DFT results

Cs₂RbTlCl₄ (cesium rubidium thallium chloride) [I4/mmm], -2% uniaxial strain along [001]
functional: r2SCAN0
volume: 38.2 Å³ per atom

TlIn₃P₂Bi₂ [C2]
functional: HSE06
volume: 31.8 Å³ per atom

Nb-Ta-Al compound NbTaAl [Imma]
functional: OFR2
volume: 17.3 Å³ per atom

Ir-Rh compound Ir₂Rh [Immm]
functional: BEEF-vdW
volume: 14.5 Å³ per atom

La-Os-Pd compound La₂OsPd [Amm2]
functional: HISS
volume: 24.2 Å³ per atom

TaWGeSi₃ [P4mm]
functional: BEEF-vdW
volume: 14.6 Å³ per atom

SnSi₇C₂Ge₆ [Imm2]
functional: GFN1-xTB (tight binding)
volume: 20.1 Å³ per atom

Sn₂PbSi (tin lead silicide) [P-6m2], -1% uniaxial strain along [0001]
functional: r²SCAN
volume: 32.3 Å³ per atom

Ni-Au-In compound NiAuIn [Imma], +3% uniaxial strain along [010]
functional: GGA-PBEsol
volume: 18.1 Å³ per atom

Zr-Au-Cu compound Zr₃Au₃Cu₂ [P-62m]
functional: HSE06
volume: 18.1 Å³ per atom

Cr3Si-type Nb₃Pt
functional: OFR2
volume: 17.0 Å³ per atom
lab value: volume = 17.13 Å³/atom (diffraction)

SrTlClBr₂ [P2₁/m]
functional: vdW-DF3-opt1
volume: 33.1 Å³ per atom

MnCo4Ga3 [R-3m]
functional: PET-OMat-S (machine-learned potential)
volume: 11.9 Å³ per atom

Zr₂Se (zirconium selenide) [P6₃/mmc], +1.5% biaxial strain in the (11-20) plane
functional: HSE06
volume: 22.0 Å³ per atom
lab value: unstrained Zr2Se (Pnnm): volume = 19.98 Å³/atom (diffraction)

L12 Pt₃Ag, +2% uniaxial strain along [110]
functional: PET-OMat-S (machine-learned potential)
volume: 16.1 Å³ per atom
lab value: unstrained Pt3Ag (Pm-3m): volume = 14.83 Å³/atom (diffraction)

Hf-Cu-Ag compound Hf₂CuAg [Cmm2]
functional: GGA-PBEsol
volume: 17.6 Å³ per atom

Hf₃ZrRu₄Sb₄ (hafnium zirconium ruthenium antimonide) [P-43m]
functional: r²SCAN
volume: 20.8 Å³ per atom

Pb₂NbO₄ (lead niobium oxide) [I4/mmm]
functional: MACE-MPA-0 (machine-learned potential)
volume: 15.8 Å³ per atom

Bi₂As₃P₃S₁₂ [Pm]
functional: rVV10
volume: 23.1 Å³ per atom

SrCa2Ag [P4mm]
functional: GGA-PBEsol
volume: 34.5 Å³ per atom

Cs2Au2ZnHgTe4 [C222]
functional: GGA-PBEsol
volume: 35.0 Å³ per atom

lead thiosilicate [P2₁/m]
functional: SevenNet-l3i5 (machine-learned potential)
volume: 26.2 Å³ per atom
lab value: Pb2SiS4 (P21/c): volume = 24.43 Å³/atom (diffraction)

W-Ni compound WNi₃ [P6₃/mmc]
functional: MACE-MPA-0 (machine-learned potential)
volume: 11.9 Å³ per atom

Pt3Cu2 [R-3m]
functional: GGA-PBEsol
volume: 13.7 Å³ per atom

In3TePS [P3m1]
functional: SevenNet-l3i5 (machine-learned potential)
volume: 24.4 Å³ per atom

K2Na2MgZn3P4 [Fmm2], +1% uniaxial strain along [100]
functional: r2SCAN+D3(BJ)-ATM
volume: 21.2 Å³ per atom

mercury(II) sulfide [C2]
functional: r2SCAN+D3(BJ)
volume: 24.1 Å³ per atom
lab value: HgS (F-43m): volume = 25.05 Å³/atom (diffraction)

AuCu₂PSe₄ [I-42m]
functional: r²SCAN
volume: 21.6 Å³ per atom

Al₃B₂Sb₅ [R3m]
functional: LDA
volume: 24.2 Å³ per atom

Ag₂TiSe₃ (silver titanium selenide) [Imm2]
functional: GGA-PBEsol
volume: 24.9 Å³ per atom

RbKCaSnO₄ [P2/m], +3% biaxial strain in the (001) plane
functional: PET-OMat-S (machine-learned potential)
volume: 16.7 Å³ per atom

Ti2MoB2 [P4/mbm]
functional: r2SCAN+SOC
volume: 11.5 Å³ per atom